rock-salt tantalum carbide (Fm-3m, #225), +0.8% isotropic strain within the (001) plane | PBEsol | cell volume per atom: 11 Å3/atom; vs lab value: unstrained TaC (Fm-3m): volume 11.04 Å³/atom (diffraction)
Fe6B3N2 (R-3m, #166), P = 6 GPa | PBEsol+DMFT | largest persistent d-electron local moment in the paramagnet: 0.944 Bohr magnetons | largest unscreened (instantaneous) d-shell local moment: 2.035 Bohr magnetons | QP mass enhancement: 1.947